{"compound": "Cu3Au-type Ir3Ti", "system": "external pressure of 6 GPa", "measured": "Ir3Ti (Pm-3m) at ambient pressure: volume = 14.36 Å³/atom (diffraction)", "method": "hybrid DFT (HSE06)", "volume [A^3/atom]": 13.9}
{"compound": "Al2Ca4Ge2AsP", "space_group": "#6", "method": "DFT-PBEsol", "volume [A^3/atom]": 23.7}
{"compound": "Ti3W3Al2C4", "space_group": "P3m1", "system": "-0.8% uniaxial strain along [0001]", "method": "DFT (LDA)", "volume [A^3/atom]": 11.8}
{"compound": "ZrSnO4", "space_group": "P-421m", "method": "DFT (r2SCAN)", "volume [A^3/atom]": 12.5}
{"compound": "Sn2GePb", "space_group": "#122", "method": "DFT (LDA)", "volume [A^3/atom]": 32.4}
{"compound": "AlZn2Y4", "space_group": "#166", "method": "DFT-PBEsol", "volume [A^3/atom]": 24.1}
{"compound": "Xe", "space_group": "P63/mmc", "method": "SCAN+rVV10", "volume [A^3/atom]": 57.7}
{"compound": "ZnMgPb2Te4", "space_group": "#6", "method": "hybrid DFT (HSE06)", "volume [A^3/atom]": 38.2}
{"compound": "Pb3GeO8", "space_group": "#3", "system": "ε_biax = -3% in the (001) plane", "method": "PET-OMat-S (machine-learned potential)", "volume [A^3/atom]": 12.7}
{"compound": "Cu7Cr3", "space_group": "#12", "method": "DFT (r2SCAN)", "remark": "not the ground state", "volume [A^3/atom]": 12.0}
{"compound": "ZnCd5MgTe7", "space_group": "#160", "system": "-1% uniaxial deformation along [11-20]", "method": "DFT (r2SCAN)", "volume [A^3/atom]": 33.9}
{"compound": "SnTi8", "space_group": "#139", "method": "DFT-PBEsol", "volume [A^3/atom]": 17.0}